Simulation summary

GGA-PBEsol gives a (10-10)-oriented Ga₃N₂P surface in P31m (10.2 Å film) a theoretical E_g (direct) of 1.237 eV.
r2SCAN+SOC predicts that the neutral arsenic vacancy (V_As) (site 2 of 3) in Cu₃AuBa₂As₄ in P-4m2 (40-atom cell, from the pure elements) (remark: doubtful: it includes the strain energy of another functional's geometry) has a defect formation enthalpy ΔH_f of 0.83 eV.
r²SCAN predicts that the (11-20) surface of IrB in P-6m2 (7.5 Å film) has an avg. NN distance r_NN of 2.123 angstrom, a separation of the film's two opposite outermost atomic planes of 5.955 angstrom and a minimum atomic pair distance r_min of 2.048 angstrom.
r2SCAN+D3(BJ) gives a (111)-oriented bcc elemental sodium surface (4.8 Å film) (remark: doubtful) a DOS near E_F (about ±0.2 eV) of 0.518 states/eV per atom.
r²SCAN predicts that neutral bismuth on the lanthanum site (Bi_La) (site 4 of 5) in BiLa₁₄Mg in P4/mmm (32-atom cell, from the pure elements) has a defect formation enthalpy ΔH_f of -1.95 eV.
GGA-PBEsol gives a (010)-oriented Al₂FeLiO₆ surface in C2/m (12.6 Å film) (remark: not the ground state) a surface energy of 1.47 J m⁻².
MACE-MPA-0 (machine-learned potential) gives InCdZnNaS₄ in Cm a cell volume per atom of 25.1 Å3/atom.
r²SCAN gives ZnCdW2Se8 in P2 an E_f of -0.25 eV/atom.
HSE06 predicts that a substitutional tin impurity at the gallium site (Sn_Ga) (site 2 of 2) in Ga₂In₃Sc₃N₈ in P2/m (1 in 4) (remark: doubtful: the cell isn't fully relaxed) has a substitution energy E_sub of 1.95 eV.
HSE06 gives neutral yttrium on the palladium site (Y_Pd) (next to 8 Pd and 4 Y) in AlPd₆Y in P4/mmm (32-atom cell, from the pure elements) (remark: doubtful: it includes the strain energy of another functional's geometry) a defect formation enthalpy ΔH_f of 0.69 eV.
LDA gives CuCdSi₂P₄ in I-4 a cell volume per atom of 18.8 Å3/atom.
GGA-PBEsol predicts that Pd₃Co₄ in Immm has a bulk modulus B of 216 GPa.
PBEsol+SOC gives a substitutional manganese impurity at the tantalum site (Mn_Ta) in M-type yttrium orthotantalate (1 in 4) a net spin magnetic moment per cell of 1.999 μB, a largest single-site spin moment (m_max) of 1.651 μB and a max. abs. orbital moment on a single atom of 0.027 μB.
HSE06+D3(BJ) predicts that a substitutional antimony impurity at the selenium site (Sb_Se) (site 2 of 2) in zirconium(IV) selenide in P6₃mc (1 in 16) has a theoretical occupied-unoccupied gap of 0.000 eV.
r2SCANh predicts that neutral oxygen in an interstitial position (Oᵢ) in SnMnCa₂Se₄ in P2/m (32-atom cell) has a theoretical largest eigenvalue gap in the neighborhood of the Fermi level of 1.084 eV, a theoretical occupied-unoccupied gap of 0.627 eV, a net spin magnetic moment per cell of 20 μB and a largest single-site spin moment (m_max) of 4.629 μB.
HSE06 gives GaY₂Te in Cmcm a DOS near E_F (about ±0.2 eV) of 0.492 states/eV per atom.
HSE06 gives La3AgAu in Cmcm a DOS near E_F (about ±0.4 eV) of 0.892 states/eV per atom and a highest Gamma-point phonon wavenumber of the calculated cell of 103.0 cm^-1.
GGA-PBEsol gives a substitutional magnesium impurity at the indium site (Mg_In) (site 3 of 5) in Ga₂In₅As₂Sb₅ in Cm (1 in 15) a substitution energy E_sub of 0.06 eV.
GGA-PBEsol predicts that a (010)-oriented Ni₅PdFe₆ surface in Cmmm (10.6 Å film) has a vacuum work function of 4.71 eV.
PET-OMat-S (machine-learned potential) gives Zr2AuAg in P4/mmm (remark: without LO-TO splitting) a top zone-centre optical mode of 153 cm^-1.
r2SCAN+rVV10 predicts that the neutral cadmium vacancy (V_Cd) in Zn₂CdO₃ in Cc (36-atom cell) has a net spin magnetic moment per cell of 1.919 μB and a largest single-site spin moment (m_max) of 0.267 μB.
mBEEF gives the (100) surface of PbClI in P4/nmm (11.8 Å film) an ionization energy of 7.08 eV.
In the lab, IrSi (Pnma) shows a work function of 5.08 eV (photoemission in UHV). r2SCAN+SOC predicts that the (010) surface of IrSi in P21/c (11.4 Å film) has a vacuum work function of 4.77 eV.
SCAN gives Si substituting for Ga in θ-CuGa2 in P4/mmm (25% Si) a DOS near E_F (about ±0.4 eV) of 0.236 states/eV per atom.